Computed values

formula; symmetry; system; experiment; theory; remark; result
hexagonal YGaO₃; #185; -; -; HSE06, on the structure from r2SCAN, of the electrons alone, at long wavelengths; -; "Δn (HSE06) 0.004; refractive index n (HSE06) 1.924"
Y₃NiZn₃Ge₂; #189; -; -; r2SCAN; -; "clean-limit London penetration depth (r2SCAN, with any spin-orbit correction) 83 nm; clean-limit coherence length (r2SCAN, with any SOC correction) 3516 nm; λ⟨ω²⟩ 98.1 meV²; r2SCAN logarithmically averaged phonon energy ħω_log, with the spin-orbit coupling correction if any 14.8 meV"
CaZrN2; R-3m; -; -; r2SCAN; -; "density 4.98 g/cc; energy relative to competing phases -158 meV atom⁻¹; cohesive energy E_c 6.10 eV atom⁻¹"
MgBeS2; Pna21; temperature: 300, grain: 20; -; Boltzmann equation in r2SCAN; -; "orientation-averaged phonon thermal conductivity at 300 K from r²SCAN Boltzmann transport calculations 18.83 W/(m K); minimum over directions of the lattice thermal conductivity κ_l at 300 K from r2SCAN Boltzmann transport 18.16 W/(m K); anisotropy factor κ_lat(max)/κ_lat(min) at T = 300 K from the BTE with the r2SCAN meta-GGA 1.11; mean ratio of phonon line width to phonon frequency at 300 K (DFT-BTE, r2SCAN) 0.67 %; proportion of κ_L due to wave-like phonon tunnelling at 300 K (Boltzmann equation, r2SCAN) 1.17 %; direction-averaged κ_L (r2SCAN, 300 K, 20 nm grains) 4.91 W/(m K)"
SbTe₂; #164; (202̄1)-oriented surface; -; r2SCAN+rVV10; -; surface formation energy 0.3 J m-2
ScNiB₄; #55; -; -; r2SCAN; -; "density 4.66 g/cc; energy relative to competing phases -29 meV atom⁻¹; cohesive energy E_c 6.18 eV atom⁻¹; density of states at the Fermi level 0.30 per eV per atom"
CdAlSbSe; #31; temperature: 600, bands: hse06, carriers: holes, doping: 19; -; perturbation theory (r2SCAN); -; ε_∞ (AMSET input) 8.2
MgCdGa₄S₈; #81; -; -; r2SCANh; -; "electronic contribution to the dielectric constant 4.91; min. optical phonon freq. (Γ point) 69 cm-1; wavenumber of the highest vibrational mode at the Brillouin zone center with TO–LO splitting 405 cm-1"
Ba2Sc2O5; Pbam; -; -; full matrix elements in PBEsol, on HSE06's bands; -; electron mobility calculated with full electron–phonon matrix elements 16 cm2/V·s
CaNiSi₂O₆ clinopyroxene; -; -; -; r2SCAN; -; net magnetization 0.0 μB per atom
CdAlAsSe; R3m; carriers: electrons; -; full matrix elements in PBEsol, on HSE06's bands; -; electron mobility calculated with full electron–phonon matrix elements 1300 cm2/V·s
hexagonal Pd₂Ge; -; -; -; r2SCAN, from the Fermi surface; -; mean plasma energy ħω_p 4.78 eV
Sm₁₁Ni₄In₉; #65; -; -; r2SCAN; -; cell volume per atom 25 A^3/atom
AgFeV₂O₇; #2; (010)-oriented surface; -; r2SCAN; -; surface formation energy 0.4 J m-2
PbC₄O₄; #140; -; -; r2SCAN+rVV10; -; "highest zone-centre vibrational wavenumber excluding the longitudinal-optical (LO) shift 1809 cm-1; Raman efficiency of the most intense line between 120 and 400 cm⁻¹ 1151.8 10⁻⁹ per cm and steradian; area of the dominant Raman band in the 120–400 cm⁻¹ window normalised to the whole-spectrum area 34 %; Raman efficiency summed over all non-longitudinal modes between 120 and 400 cm⁻¹ 2302.1 10⁻⁹ per cm and steradian"
Ca2HgZnS4; I-42m; (101) surface; -; r2SCAN; may be polar; surface formation energy 0.8 J m-2
FePO₄·H₂O; #15; -; -; r2SCAN+U; without scattering by spins; "a-axis lattice thermal conductivity κ_lat at 300 K (r2SCAN+U, phonon BTE) 6.56 W/(m K); lattice thermal conductivity along the b axis at 300 K (BTE, r2SCAN+U) 6.40 W/(m K); κ_ph ∥ c (300 K, BTE, r2SCAN with Hubbard U) 5.48 W/(m K); r2SCAN+U Boltzmann-transport lattice thermal conductivity κ_l along the highest-κ direction at 300 K 6.87 W/(m K); average lattice thermal conductivity of the isotopically pure crystal at 300 K (BTE, r2SCAN+U) 5.82 W/(m K)"
Sc3Te2Se2; C2/m; element: Sc; -; r2SCAN, harmonic; -; "lowest zone-centre optical mode frequency calculated with r2SCAN (negative if imaginary) 72 cm-1; highest q = 0 phonon frequency from the analytic part of the r2SCAN dynamical matrix 257 cm-1; DFT (r2SCAN) frequency of the lowest-lying period-doubling lattice mode (imaginary taken as negative) 40 cm-1; r²SCAN minimum phonon frequency (negative if imaginary, otherwise set to 0) 0 cm-1; highest r2SCAN phonon frequency 261 cm-1; avg. phonon freq. (DFT, r2SCAN) 150 cm-1"
ZnAlSbTe; P3m1; -; -; HSE06; -; calculated bandgap energy 1.5 eV
PtAu3; P4/mmm; -; -; r2SCAN; -; net magnetization 0.0 μB per atom
Mn₁₀Ge₃Si₃; #189; -; -; r2SCAN+DMFT at 600 K with a fixed double counting; -; "T_vis of a 10 nm metal film from DMFT 31 %; paramagnetic gap from the DMFT optics calculation 0.0 eV; ∫σ_DMFT(ω)dω/∫σ_band(ω)dω for ħω below 0.5 eV 98 %; optical absorption coefficient α at λ = 5000 nm (DMFT) 24.1 per μm; reflectance at a wavelength of 5000 nm from dynamical mean-field theory 81 %; DMFT solar absorptance of a flat surface 48.5 %"
cubic GaP; -; -; volume = 20.24 Å³/atom (diffraction); r2SCAN+rVV10; -; cell volume per atom 20 A^3/atom
AgCuHgSiS₄; #82; -; -; r2SCAN+rVV10; -; formation energy per atom -0.5 eV atom⁻¹
Sc2NiGa8; P4/mmm; -; -; r2SCAN; -; "modulus of rigidity (G) 46 GPa; E 119 GPa"
CuGa₂Te₄; #121; -; -; r2SCAN+rVV10; -; compression modulus 39 GPa
MgHg4Te5; I-4m2; -; -; Boltzmann equation in the hybrid HSE06; -; "off-diagonal share of the lattice thermal conductivity at 300 K in an HSE06 BTE calculation 7.53 %; mode-averaged relative phonon linewidth ⟨Γ/ω⟩ (HSE06 + BTE, 300 K) 4.71 %"
Sc4Mg3Zn; P4/mmm; -; -; r2SCAN; -; cell volume per atom 22 A^3/atom
LuMn₆Sn₆; #191; (101̄0)-oriented surface; -; r2SCAN; -; surface formation energy 0.9 J m-2
MgVB₄; #191; (0001)-oriented surface; -; r2SCAN; -; surface formation energy 1.7 J m-2
Cd(VO)₂(PO₄)₂; #43; -; volume = 10.93 Å³/atom (diffraction); r2SCAN+U; -; cell volume per atom 11 A^3/atom
MnIrSi; #62; -; -; r2SCAN; -; compression modulus 181 GPa
RuAgSn₄; #140; -; -; r2SCAN+rVV10; -; "modulus of rigidity (G) 45 GPa; E 117 GPa"